Relaxed structures from a DFT study of Li on Ba's site in BaTiO3 (R3m)

They can include metastable forms and reference structures, such as a clean host or a free molecule. Learned potentials proposed many of the starting structures, and made any amorphous part.

A periodic cell (Ba25LiO78Ti26, charge -1), relaxed in r2SCAN with forces of up to 0.12 eV/Å left:
130
Lattice="-2.8399 11.4772 -4.6628 -8.5196 -1.6396 -9.3255 -5.6797 6.5584 9.3255" pbc="T T T"
O -9.919 4.105 -11.562
O -9.938 9.015 -11.555
Ti -11.358 9.834 -10.669
Ba -8.522 8.192 -9.328
O -8.517 3.236 -9.231
O -9.961 5.742 -9.229
O -11.356 8.165 -9.239
O -12.811 10.677 -9.239
O -9.903 10.677 -9.238
O -7.117 10.672 -9.232
O -14.202 13.098 -9.235
Ti -8.518 1.557 -8.276
Ti -11.354 6.561 -8.252
Ti -8.52 11.472 -8.248
Ba -8.515 4.9 -7.001
Ba -11.354 9.84 -7.012
Ba -5.673 9.841 -6.99
O -8.517 0.002 -6.892
O -9.97 2.465 -6.898
O -7.06 2.47 -6.894
O -11.359 4.891 -6.899
O -5.673 4.899 -6.896
O -12.801 7.395 -6.901
O -9.91 7.392 -6.895
O -7.119 7.39 -6.899
O -8.517 9.812 -6.902
O -12.755 12.312 -6.903
O -9.961 12.313 -6.895
Ti -11.349 3.266 -5.921
Ti -5.68 3.271 -5.914
Ti -8.505 8.2 -5.905
Ti -11.368 13.12 -5.904
Ba -8.514 1.632 -4.663
Ba -11.349 6.558 -4.663
Ba -5.674 6.562 -4.661
Ba -14.201 11.487 -4.661
Ba -8.513 11.475 -4.665
O -5.67 1.618 -4.566
O -9.911 4.11 -4.57
O -7.121 4.112 -4.564
O -4.23 4.111 -4.562
O -8.516 6.534 -4.565
O -12.755 9.032 -4.573
O -9.96 9.03 -4.567
O -7.064 9.036 -4.569
O -4.281 9.012 -4.582
O -11.36 11.449 -4.57
O -5.694 11.456 -4.582
O -15.595 13.933 -4.583
O -9.919 13.95 -4.566
O -12.813 13.954 -4.571
Ti -8.519 4.916 -3.576
Ti -2.833 4.918 -3.576
Ti -11.361 9.832 -3.578
Ti -5.614 9.872 -3.612
Ti -14.265 14.791 -3.612
Ba -5.658 13.1 -2.351
Ba -11.364 3.282 -2.328
Ba -5.666 3.267 -2.322
Ba -14.197 8.191 -2.325
Ba -8.515 8.199 -2.33
Ba -2.836 8.215 -2.349
Ba -11.378 13.119 -2.337
O -4.207 0.828 -2.237
O -2.821 3.233 -2.239
O -8.519 3.255 -2.238
O -12.801 5.725 -2.195
O -9.982 5.747 -2.241
O -7.078 5.749 -2.235
O -4.277 5.742 -2.232
O -11.372 8.155 -2.244
O -5.67 8.161 -2.234
O -12.8 10.664 -2.24
O -9.921 10.668 -2.236
O -7.127 10.681 -2.234
O -4.259 10.655 -2.227
O -14.208 13.076 -2.23
O -8.524 13.097 -2.233
O -12.756 15.6 -2.236
Ti -5.674 6.561 -1.254
Ti -8.515 11.474 -1.254
Ti -2.792 1.61 -1.23
Ti -11.402 6.531 -1.231
Ti -14.202 11.466 -1.247
Ba -8.526 4.917 -0.003
Ba -2.83 4.907 -0.001
Ba -11.366 9.832 -0.001
Ba -5.676 9.839 -0.008
Ba -8.52 14.751 0.004
O -4.282 2.47 0.101
O -1.409 2.479 0.081
O -11.342 4.899 0.078
O -5.68 4.889 0.097
O -12.783 7.398 0.079
O -9.915 7.395 0.1
O -7.12 7.393 0.097
O -4.233 7.386 0.095
O -8.519 9.817 0.098
O -12.752 12.309 0.099
O -9.964 12.313 0.099
O -7.082 12.317 0.095
O -11.362 14.733 0.093
Ti -5.675 3.272 1.084
Ti -8.525 8.196 1.081
Ti -11.356 13.118 1.086
Ti -5.675 13.118 1.073
Ba -11.378 6.545 2.312
Ba -5.678 6.555 2.321
Ba -8.518 11.495 2.339
O -7.125 4.114 2.428
O -4.24 4.108 2.428
O -8.518 6.54 2.427
O -9.952 9.031 2.431
O -7.071 9.035 2.427
O -5.68 11.459 2.423
O -9.909 13.976 2.422
O -7.13 13.976 2.425
O -8.519 16.429 2.469
Ti -8.534 4.915 3.406
Ti -5.678 9.844 3.41
Ti -8.518 14.807 3.434
Ba -8.52 8.199 4.668
O -7.073 5.754 4.761
O -4.282 5.752 4.76
O -5.676 8.176 4.757
O -7.115 10.67 4.756
O -8.518 13.089 4.763
Ti -5.677 6.556 5.725
O -7.068 7.362 7.134
Li -5.685 6.56 8.437

A periodic cell (Ba25LiO78Ti26, charge +1), relaxed in r2SCAN:
130
Lattice="-2.8399 11.4772 -4.6628 -8.5196 -1.6396 -9.3255 -5.6797 6.5584 9.3255" pbc="T T T"
O -9.953 4.123 -11.546
O -9.976 9.011 -11.538
Ti -11.394 9.846 -10.632
Ba -8.554 8.208 -9.313
O -8.545 3.243 -9.216
O -9.984 5.748 -9.21
O -11.364 8.16 -9.181
O -12.8 10.691 -9.205
O -9.919 10.688 -9.211
O -7.138 10.683 -9.221
O -14.22 13.094 -9.22
Ti -8.557 1.554 -8.267
Ti -11.382 6.561 -8.221
Ti -8.541 11.482 -8.238
Ba -8.551 4.888 -6.981
Ba -11.371 9.841 -6.98
Ba -5.72 9.85 -6.995
O -8.552 0.003 -6.883
O -10 2.467 -6.884
O -7.081 2.479 -6.874
O -11.387 4.889 -6.877
O -5.691 4.906 -6.885
O -12.825 7.394 -6.87
O -9.928 7.386 -6.86
O -7.134 7.379 -6.882
O -8.534 9.803 -6.866
O -12.78 12.318 -6.881
O -9.989 12.317 -6.873
Ti -11.379 3.27 -5.905
Ti -5.713 3.269 -5.901
Ti -8.555 8.187 -5.886
Ti -11.396 13.112 -5.896
Ba -8.531 1.648 -4.651
O -9.938 4.114 -4.555
Ba -5.741 6.513 -4.629
Ba -11.388 6.556 -4.634
O -12.776 9.041 -4.552
O -4.548 10.401 -4.648
Ba -14.191 11.485 -4.623
Ba -8.576 11.469 -4.649
O -15.706 13.951 -4.565
O -12.885 13.965 -4.551
O -5.69 1.63 -4.547
O -7.144 4.126 -4.544
O -4.248 4.15 -4.543
O -8.544 6.54 -4.535
O -9.972 9.035 -4.535
O -7.036 9.025 -4.523
O -5.618 11.429 -4.538
O -11.376 11.459 -4.543
O -9.933 13.962 -4.54
Ti -8.57 4.917 -3.556
Ti -2.866 4.962 -3.569
Ti -14.323 14.804 -3.593
Ti -11.395 9.82 -3.549
Ti -5.883 9.799 -3.269
Ba -11.368 3.302 -2.323
Ba -5.707 3.262 -2.318
Ba -14.216 8.201 -2.312
Ba -8.619 8.155 -2.27
O -5.633 8.212 -2.302
Ba -2.84 8.225 -2.263
Ba -11.438 13.14 -2.325
Ba -5.677 13.126 -2.307
O -4.235 0.849 -2.205
O -8.539 3.261 -2.213
O -2.852 3.274 -2.244
O -12.832 5.728 -2.183
O -10.014 5.74 -2.221
O -7.091 5.775 -2.2
O -4.31 5.765 -2.207
O -11.404 8.166 -2.227
O -12.828 10.675 -2.22
O -9.941 10.688 -2.191
O -7.155 10.671 -2.229
O -14.245 13.082 -2.211
O -8.554 13.1 -2.22
O -12.787 15.613 -2.219
O -4.318 10.658 -2.074
Ti -2.817 1.693 -1.275
Ti -11.475 6.514 -1.203
Ti -5.702 6.463 -1.156
Ti -14.24 11.465 -1.229
Ti -8.644 11.529 -1.146
Ba -8.574 4.909 0.023
Ba -2.845 4.922 0.033
Ba -11.415 9.825 0.027
Ba -8.55 14.78 0.002
O -4.295 2.426 0.132
O -1.441 2.498 0.082
O -11.387 4.911 0.095
O -5.692 4.907 0.085
O -12.808 7.404 0.089
O -9.932 7.4 0.126
O -7.131 7.408 0.095
O -4.265 7.398 0.112
O -8.547 9.826 0.115
Ba -5.71 9.832 0.094
O -12.762 12.321 0.124
O -9.951 12.319 0.115
O -7.088 12.31 0.097
O -11.376 14.722 0.122
Ti -5.702 3.24 1.125
Ti -8.562 8.196 1.102
Ti -11.432 13.134 1.131
Ti -5.665 13.104 1.066
Ba -11.413 6.55 2.331
O -7.146 4.116 2.435
O -4.271 4.111 2.434
O -8.536 6.545 2.434
Ba -5.706 6.56 2.358
O -9.974 9.037 2.445
Ba -8.55 11.467 2.357
O -5.696 11.459 2.443
O -7.115 13.936 2.406
O -7.094 9.046 2.462
O -9.938 14.021 2.536
O -8.52 16.391 2.468
Ti -8.562 4.932 3.415
Ti -5.695 9.845 3.436
Ti -8.399 14.732 3.365
Ba -8.545 8.211 4.668
O -7.103 5.762 4.773
O -4.312 5.762 4.776
O -5.709 8.191 4.786
O -7.156 10.734 4.773
O -8.589 13.199 4.796
Ti -5.709 6.559 5.745
O -7.114 7.383 7.141
Li -5.817 6.441 8.505

A periodic cell (Ba25LiO78Ti26, charge +3), relaxed in r2SCAN:
130
Lattice="-2.8399 11.4772 -4.6628 -8.5196 -1.6396 -9.3255 -5.6797 6.5584 9.3255" pbc="T T T"
O -9.944 4.143 -11.539
O -9.964 9.035 -11.529
Ti -11.38 9.867 -10.634
Ba -8.554 8.235 -9.283
O -8.542 3.25 -9.214
O -9.976 5.765 -9.202
O -11.356 8.17 -9.175
O -12.8 10.708 -9.202
O -9.921 10.708 -9.204
O -7.144 10.697 -9.21
O -14.224 13.117 -9.2
Ti -8.538 1.564 -8.259
Ti -11.376 6.587 -8.209
Ti -8.557 11.508 -8.238
Ba -8.555 4.905 -6.974
Ba -11.355 9.865 -6.984
Ba -5.785 9.877 -6.957
O -8.546 0.025 -6.881
O -10.012 2.487 -6.868
O -7.081 2.506 -6.878
O -5.668 4.944 -6.872
O -12.814 7.424 -6.867
O -9.916 7.404 -6.852
O -7.121 7.386 -6.876
O -12.771 12.34 -6.859
O -9.975 12.34 -6.862
O -11.4 4.901 -6.831
O -8.526 9.819 -6.849
Ti -11.362 3.269 -5.881
Ti -5.723 3.289 -5.896
Ti -8.551 8.199 -5.87
Ti -11.387 13.136 -5.886
Ba -8.534 1.659 -4.64
Ba -5.761 6.518 -4.601
Ba -11.354 6.577 -4.633
O -4.624 10.56 -4.65
Ba -14.136 11.481 -4.597
Ba -8.569 11.49 -4.635
O -15.683 13.953 -4.593
O -5.696 1.653 -4.547
O -9.947 4.123 -4.529
O -7.144 4.14 -4.541
O -4.234 4.151 -4.522
O -8.541 6.549 -4.526
O -9.96 9.047 -4.524
O -7.017 9.038 -4.518
O -12.766 9.062 -4.542
O -11.363 11.469 -4.531
O -5.74 11.524 -4.544
O -12.842 13.979 -4.52
O -9.909 13.986 -4.519
Ti -8.568 4.92 -3.546
Ti -2.853 4.857 -3.5
Ti -11.371 9.85 -3.549
Ti -14.096 14.92 -3.429
Ti -5.875 9.829 -3.263
Ba -11.357 3.309 -2.262
Ba -5.718 3.278 -2.303
Ba -8.597 8.172 -2.266
O -5.613 8.234 -2.304
Ba -14.189 8.26 -2.283
Ba -11.393 13.148 -2.301
Ba -5.673 13.141 -2.293
O -4.22 0.897 -2.218
O -8.533 3.285 -2.199
O -2.824 3.301 -2.243
O -12.871 5.737 -2.173
O -10.02 5.749 -2.207
O -7.074 5.796 -2.194
O -4.294 5.773 -2.193
O -11.4 8.158 -2.204
Ba -2.832 8.253 -2.231
O -12.825 10.7 -2.21
O -9.935 10.698 -2.19
O -7.151 10.676 -2.211
O -14.259 13.11 -2.246
O -8.538 13.117 -2.21
O -12.804 15.611 -2.229
O -4.302 10.672 -2.086
Ti -2.835 1.697 -1.248
Ti -11.443 6.534 -1.202
Ti -5.674 6.481 -1.158
Ti -14.245 11.49 -1.227
Ti -8.635 11.544 -1.143
Ba -8.517 4.947 0.033
Ba -11.406 9.839 0.029
Ba -8.537 14.77 0.002
O -4.267 2.464 0.12
O -1.41 2.465 0.077
O -11.359 4.914 0.127
O -5.675 4.93 0.101
Ba -2.83 4.942 0.062
O -12.814 7.394 0.104
O -9.924 7.402 0.136
O -7.122 7.425 0.111
O -4.25 7.413 0.119
O -8.542 9.829 0.119
Ba -5.693 9.847 0.084
O -12.768 12.342 0.118
O -9.944 12.333 0.124
O -7.085 12.316 0.104
O -11.384 14.742 0.128
Ti -5.671 3.263 1.126
Ti -8.545 8.213 1.095
Ti -11.461 13.143 1.124
Ti -5.664 13.119 1.065
Ba -8.55 11.408 2.337
Ba -11.397 6.596 2.353
Ba -5.677 6.58 2.351
O -5.69 11.493 2.447
O -7.118 13.937 2.403
O -7.147 4.144 2.472
O -4.277 4.129 2.462
O -8.516 6.542 2.478
O -9.977 9.053 2.454
O -7.084 9.069 2.465
O -9.92 14.162 2.519
Ti -5.679 9.898 3.408
Ti -8.468 4.986 3.506
Ti -8.425 14.441 3.502
O -8.111 16.321 3.841
Ba -8.574 8.225 4.663
O -7.114 5.756 4.848
O -5.709 8.248 4.757
O -7.149 10.74 4.786
O -8.591 13.17 4.825
O -4.385 5.751 4.923
Ti -5.706 6.766 5.749
O -7.088 7.355 7.159
Li -5.863 6.838 8.827

A periodic cell (Ba25LiO78Ti26, charge +2, atomic moments summing to 0.9 μB), relaxed in r2SCAN with forces of up to 0.11 eV/Å left:
130
Lattice="-2.8399 11.4772 -4.6628 -8.5196 -1.6396 -9.3255 -5.6797 6.5584 9.3255" pbc="T T T"
O -9.953 4.128 -11.538
O -9.982 9.019 -11.525
Ti -11.356 9.867 -10.612
Ba -8.556 8.204 -9.31
O -8.545 3.236 -9.204
O -9.991 5.75 -9.199
O -11.381 8.157 -9.188
O -12.817 10.669 -9.225
O -9.936 10.676 -9.221
O -7.143 10.673 -9.203
O -14.221 13.09 -9.216
Ti -8.557 1.567 -8.265
Ti -11.399 6.558 -8.216
Ti -8.545 11.474 -8.232
Ba -8.552 4.887 -6.975
Ba -11.376 9.841 -6.979
Ba -5.716 9.842 -7.014
O -8.558 -0.005 -6.871
O -10.006 2.471 -6.871
O -7.082 2.474 -6.868
O -11.388 4.895 -6.865
O -5.693 4.904 -6.881
O -12.826 7.404 -6.861
O -9.921 7.393 -6.86
O -7.13 7.377 -6.885
O -8.535 9.803 -6.859
O -12.776 12.312 -6.887
O -9.984 12.311 -6.871
Ti -11.385 3.278 -5.896
Ti -5.715 3.279 -5.897
Ti -8.57 8.186 -5.886
Ti -11.394 13.111 -5.9
Ba -8.534 1.655 -4.644
Ba -5.739 6.511 -4.623
Ba -11.387 6.557 -4.63
Ba -14.194 11.485 -4.622
Ba -8.579 11.476 -4.635
O -5.584 11.467 -4.551
O -5.687 1.617 -4.528
O -9.938 4.122 -4.547
O -7.146 4.127 -4.538
O -4.248 4.153 -4.539
O -8.531 6.551 -4.533
O -12.765 9.047 -4.546
O -9.948 9.041 -4.529
O -6.936 9.066 -4.546
O -4.494 10.623 -4.536
O -11.372 11.462 -4.539
O -15.715 13.951 -4.544
O -12.89 13.961 -4.549
O -9.932 13.958 -4.537
Ti -2.871 4.969 -3.568
Ti -14.318 14.801 -3.598
Ti -8.566 4.92 -3.549
Ti -11.391 9.832 -3.548
Ti -5.897 9.776 -3.187
Ba -11.37 3.305 -2.321
Ba -5.711 3.26 -2.31
O -2.856 3.299 -2.251
Ba -14.208 8.22 -2.315
Ba -8.62 8.151 -2.265
O -5.653 8.207 -2.267
Ba -11.438 13.146 -2.317
Ba -5.698 13.158 -2.274
O -4.217 0.833 -2.168
O -8.541 3.258 -2.212
O -12.832 5.736 -2.178
O -10.013 5.747 -2.216
O -7.093 5.77 -2.194
O -4.318 5.771 -2.197
O -11.399 8.169 -2.22
Ba -2.836 8.21 -2.243
O -12.824 10.68 -2.216
O -9.937 10.692 -2.191
O -7.151 10.662 -2.218
O -14.246 13.081 -2.199
O -8.552 13.103 -2.215
O -12.793 15.612 -2.212
O -4.315 10.64 -2.146
Ti -2.805 1.743 -1.282
Ti -11.461 6.526 -1.204
Ti -14.242 11.47 -1.228
Ti -5.712 6.439 -1.131
Ti -8.676 11.539 -1.111
Ba -8.573 4.903 0.028
Ba -2.849 4.929 0.046
Ba -11.412 9.83 0.031
Ba -8.562 14.786 0.016
O -4.293 2.438 0.141
O -1.456 2.495 0.092
O -11.399 4.907 0.097
O -5.696 4.912 0.091
O -12.82 7.399 0.095
O -9.937 7.402 0.125
O -7.141 7.41 0.11
O -4.269 7.396 0.125
O -8.546 9.829 0.116
Ba -5.711 9.829 0.121
O -12.763 12.322 0.131
O -9.947 12.32 0.115
O -7.095 12.311 0.106
O -11.382 14.72 0.131
Ti -5.704 3.227 1.138
Ti -8.563 8.198 1.108
Ti -5.673 13.1 1.071
Ti -11.454 13.145 1.153
Ba -11.403 6.559 2.329
O -7.151 4.115 2.442
O -4.278 4.115 2.45
O -8.545 6.544 2.443
Ba -5.71 6.56 2.367
Ba -8.555 11.472 2.367
O -5.695 11.465 2.448
O -7.114 13.95 2.406
O -9.98 9.04 2.451
O -7.095 9.052 2.465
O -9.94 14.03 2.547
O -8.557 16.414 2.53
Ti -8.563 4.93 3.413
Ti -5.701 9.85 3.442
Ti -8.398 14.725 3.378
Ba -8.55 8.215 4.665
O -7.109 5.766 4.785
O -4.322 5.758 4.799
O -5.712 8.196 4.789
O -7.16 10.742 4.775
O -8.59 13.209 4.802
Ti -5.719 6.573 5.748
O -7.11 7.406 7.147
Li -5.672 6.556 8.472

A periodic cell (Ba11LiO36Ti12, charge -1), relaxed in r2SCAN with forces of up to 0.16 eV/Å left:
60
Lattice="-5.6797 6.5584 -4.6628 2.8399 8.198 4.6628 5.6797 6.5584 -4.6628" pbc="T T T"
Ba 0.012 9.844 -6.968
O -2.836 9.774 -6.867
O 2.841 9.805 -6.89
O -1.412 12.287 -6.867
O 1.423 12.298 -6.856
O 0.016 14.764 -6.87
O 1.482 17.241 -6.872
Ti 0.011 13.102 -5.962
O -2.883 6.531 -4.557
Ba 0.015 6.543 -4.629
O 2.82 6.529 -4.557
O -4.257 9.05 -4.55
O 4.272 9.047 -4.566
O 0.011 11.443 -4.552
Ba -2.819 11.459 -4.639
Ba 2.856 11.466 -4.633
O 1.473 13.959 -4.553
Ba 0.019 16.389 -4.621
O 1.397 18.839 -4.555
O -1.388 9.008 -4.534
O 1.402 9.026 -4.54
O -1.426 13.946 -4.545
O 4.257 13.952 -4.542
O 2.87 16.385 -4.538
Ti 5.687 9.74 -3.581
Ti 0.024 9.818 -3.548
Ti 2.87 14.75 -3.545
Ba 0.024 3.252 -2.304
Ba -2.833 8.175 -2.311
Ba 2.865 8.171 -2.314
Ba 0.06 13.076 -2.341
Ba 5.72 13.105 -2.291
O -1.388 5.748 -2.22
O 1.405 5.745 -2.211
O 0.016 8.173 -2.208
O -1.431 10.683 -2.211
O 1.471 10.66 -2.209
O 4.251 10.661 -2.212
O -2.801 13.141 -2.17
O 2.865 13.089 -2.217
O -1.413 15.529 -2.157
O 1.401 15.571 -2.208
O 4.298 15.581 -2.214
Ti 0.018 6.523 -1.213
Ti -2.826 11.486 -1.204
Ti 2.894 11.469 -1.202
Ti -0.005 16.374 -1.206
Ti 5.751 16.362 -1.227
Li -2.164 14.366 -0.615
Ba 0.026 9.835 0.017
O 0.01 4.892 0.11
O 1.468 7.374 0.13
O 2.868 9.809 0.128
O 1.388 12.321 0.116
O 4.291 12.3 0.111
O -1.415 12.359 0.1
Ti 2.869 8.176 1.128
Ti -0.02 13.123 1.1
Ti 5.762 13.156 1.081
O 1.4 9.032 2.415

A periodic cell (Ba11LiO36Ti12, charge -1), relaxed in r2SCAN with forces of up to 0.14 eV/Å left:
60
Lattice="-5.6797 6.5584 -4.6628 2.8399 8.198 4.6628 5.6797 6.5584 -4.6628" pbc="T T T"
Ba -0.03 9.868 -6.995
O -2.84 9.832 -6.904
O 2.83 9.817 -6.896
O -1.408 12.312 -6.885
O 1.419 12.311 -6.889
O 0.004 14.772 -6.889
O 1.455 17.248 -6.894
Ti 0.001 13.127 -5.977
Ba 2.837 11.487 -4.656
O 2.926 6.542 -4.578
O -2.813 6.566 -4.587
Ba -0.008 6.561 -4.648
O -1.381 9.045 -4.556
O 1.421 9.025 -4.574
O 4.311 8.986 -4.579
O -4.251 9.063 -4.579
O 0.007 11.46 -4.571
O 1.429 13.958 -4.574
O 4.224 13.962 -4.559
O 2.836 16.381 -4.558
O 1.4 18.861 -4.585
Ti 5.688 9.773 -3.596
Ti -0.033 9.866 -3.558
Ti 2.805 14.77 -3.575
Ba -0.017 3.287 -2.328
Ba -2.857 8.204 -2.329
Ba 2.839 8.192 -2.318
Ba -0.039 13.139 -2.327
Ba 5.658 13.113 -2.328
O -1.407 15.61 -2.251
O -1.396 5.776 -2.227
O 1.392 5.78 -2.242
O -0.003 8.196 -2.229
O -1.442 10.692 -2.25
O 1.436 10.684 -2.234
O 4.21 10.678 -2.235
O -2.858 13.121 -2.234
O 2.823 13.104 -2.233
O 1.383 15.599 -2.24
O 4.274 15.596 -2.231
Ti -0.012 6.564 -1.242
Ti -2.864 11.548 -1.227
Ti 2.82 11.485 -1.23
Ti -0.073 16.373 -1.231
Ti 5.626 16.432 -1.233
Li 7.748 15.013 -0.403
Ba 2.832 4.933 -0.005
Ba -0.009 9.847 0.008
Ba 5.663 9.851 0.011
O -0.01 4.887 0.094
O 1.429 7.407 0.117
O 4.216 7.414 0.098
O 2.82 9.837 0.11
O -1.39 12.293 0.085
O 1.378 12.334 0.095
O 4.294 12.343 0.095
Ti 2.819 8.209 1.123
Ti 5.722 13.126 1.084
Ti -0.081 13.172 1.053
O 1.41 9.022 2.473

A periodic cell (Ba11LiO36Ti12, charge +1), relaxed in r2SCAN with forces of up to 0.25 eV/Å left:
60
Lattice="-5.6797 6.5584 -4.6628 2.8399 8.198 4.6628 5.6797 6.5584 -4.6628" pbc="T T T"
O -2.824 9.844 -6.979
O 2.834 9.805 -6.966
O -1.409 12.279 -6.942
O 1.429 12.251 -6.891
O 0.003 14.731 -6.928
O 1.478 17.235 -6.923
Ti -0.036 13.101 -6.006
O 2.809 6.539 -4.623
O -3.927 7.413 -4.575
O -4.269 8.869 -4.649
O -1.442 8.965 -4.598
O 1.359 9.018 -4.586
O 4.21 9.009 -4.609
O -0.035 11.422 -4.594
Ba 2.795 11.464 -4.619
O 1.444 13.945 -4.573
O 4.223 13.899 -4.595
O 1.456 18.921 -4.614
O 2.844 16.376 -4.548
Ti -0.036 9.798 -3.626
Ti 2.853 14.713 -3.58
Ti 5.474 9.796 -3.506
Ti -2.878 4.727 -3.321
O -1.473 5.756 -2.361
Ba -0.041 13.076 -2.371
Ba 5.681 13.065 -2.36
O 1.372 5.736 -2.273
O -0.023 8.143 -2.25
Ba -2.858 8.199 -2.287
Ba 2.803 8.155 -2.329
O 4.268 10.597 -2.316
O 1.44 10.667 -2.254
O 2.853 13.057 -2.253
O 4.302 15.562 -2.253
Ba 2.838 17.994 -2.335
O -1.445 10.667 -2.241
O -2.829 13.134 -2.243
O 1.376 15.499 -2.18
Ti -0.014 16.416 -1.4
Ti 0.041 6.562 -1.251
Ti -2.848 11.479 -1.277
Ti 2.715 11.498 -1.173
Ti 5.759 16.195 -1.164
Li -2.674 14.07 -0.2
Ba 5.683 9.809 -0.067
O 0.033 4.756 0.037
Ba 2.831 4.899 -0.015
O 1.395 7.334 0.05
O 4.197 7.351 0.023
Ba -0.02 9.79 -0.013
O 2.795 9.809 0.034
O 1.401 12.34 0.033
Ba 2.872 14.719 0.007
O 4.332 12.284 0.063
O -1.361 12.495 0.072
Ti 5.741 13.08 1.049
Ti 2.878 8.188 1.097
O 4.321 9.056 2.18
Ba 2.838 11.437 2.331
O 1.399 9.011 2.38

A periodic cell (Ba25LiO78Ti26, charge +2, atomic moments summing to 0.9 μB), relaxed in r2SCAN:
130
Lattice="-2.8399 11.4772 -4.6628 -8.5196 -1.6396 -9.3255 -5.6797 6.5584 9.3255" pbc="T T T"
O -9.942 4.131 -11.543
O -9.97 9.024 -11.549
Ti -11.389 9.855 -10.668
Ba -8.558 8.219 -9.311
O -8.541 3.235 -9.209
O -9.983 5.756 -9.199
O -11.381 8.168 -9.215
O -12.831 10.693 -9.224
O -9.931 10.693 -9.224
O -7.145 10.685 -9.205
O -14.223 13.118 -9.211
Ti -8.541 1.59 -8.249
Ti -11.393 6.58 -8.23
Ti -8.57 11.494 -8.244
Ba -8.549 4.913 -6.976
Ba -11.37 9.86 -7
Ba -5.767 9.867 -6.978
O -8.543 0.016 -6.874
O -10.012 2.488 -6.88
O -7.086 2.491 -6.888
O -5.675 4.93 -6.876
O -12.826 7.428 -6.888
O -9.923 7.411 -6.871
O -7.121 7.399 -6.881
O -8.534 9.823 -6.869
O -12.775 12.33 -6.88
O -9.982 12.331 -6.88
O -11.406 4.911 -6.844
Ti -11.373 3.286 -5.885
Ti -5.71 3.283 -5.902
Ti -8.551 8.207 -5.887
Ti -11.395 13.143 -5.894
O -5.698 1.638 -4.553
Ba -8.537 1.658 -4.647
O -7.141 4.139 -4.551
Ba -5.724 6.548 -4.634
Ba -11.355 6.581 -4.649
O -12.763 9.051 -4.555
O -4.193 9.179 -4.605
Ba -14.154 11.471 -4.612
Ba -8.58 11.513 -4.645
O -15.574 13.88 -4.571
O -9.939 4.131 -4.546
O -4.241 4.129 -4.531
O -8.535 6.556 -4.545
O -9.962 9.043 -4.534
O -7.02 9.053 -4.54
O -11.373 11.458 -4.544
O -5.747 11.501 -4.547
O -12.824 13.968 -4.541
O -9.931 13.971 -4.543
Ti -8.54 4.929 -3.566
Ti -11.379 9.854 -3.566
Ti -14.248 14.827 -3.567
Ti -2.86 4.795 -3.473
Ti -5.855 10.011 -3.404
Ba -11.347 3.303 -2.291
Ba -5.71 3.286 -2.303
Ba -8.566 8.2 -2.296
O -5.65 8.203 -2.271
Ba -2.843 8.226 -2.261
Ba -14.209 8.265 -2.302
Ba -11.41 13.149 -2.324
Ba -5.697 13.164 -2.308
O -4.224 0.866 -2.207
O -8.547 3.277 -2.217
O -2.838 3.286 -2.237
O -10.032 5.754 -2.223
O -7.095 5.785 -2.222
O -4.3 5.77 -2.219
O -11.42 8.135 -2.214
O -12.818 10.683 -2.213
O -9.935 10.683 -2.2
O -7.129 10.68 -2.24
O -4.298 10.681 -2.213
O -14.226 13.088 -2.201
O -8.55 13.094 -2.199
O -12.779 15.609 -2.217
O -12.902 5.68 -2.127
Ti -5.688 6.591 -1.251
Ti -2.855 1.591 -1.17
Ti -11.426 6.538 -1.212
Ti -14.238 11.489 -1.23
Ti -8.642 11.555 -1.154
Ba -8.531 4.939 0.015
Ba -2.858 4.933 0.037
Ba -11.4 9.832 0.019
Ba -5.706 9.854 0.032
Ba -8.551 14.778 0.009
O -1.397 2.436 0.086
O -4.292 2.501 0.118
O -11.354 4.894 0.107
O -5.702 4.912 0.115
O -12.844 7.359 0.1
O -9.947 7.393 0.114
O -7.142 7.415 0.104
O -4.263 7.403 0.113
O -8.547 9.818 0.112
O -12.761 12.326 0.126
O -9.959 12.318 0.11
O -7.103 12.322 0.111
O -11.385 14.733 0.12
Ti -5.701 3.32 1.095
Ti -8.548 8.205 1.089
Ti -11.435 13.144 1.12
Ti -5.68 13.128 1.065
Ba -11.394 6.562 2.334
Ba -5.704 6.571 2.338
Ba -8.551 11.44 2.347
O -9.983 9.047 2.447
O -7.093 9.061 2.446
O -5.709 11.498 2.442
O -7.137 14.025 2.414
O -7.148 4.131 2.462
O -4.277 4.138 2.466
O -8.524 6.543 2.464
O -9.873 14.102 2.468
Ti -8.558 4.931 3.436
Ti -5.699 9.889 3.397
Ti -8.437 14.509 3.584
O -9.052 16.509 3.927
Ba -8.57 8.192 4.675
O -5.696 8.248 4.747
O -7.147 10.697 4.784
O -8.54 13.119 4.766
O -7.073 5.757 4.891
O -4.353 5.757 4.909
Ti -5.709 6.755 5.734
O -7.093 7.378 7.161
Li -5.8 7.246 8.788
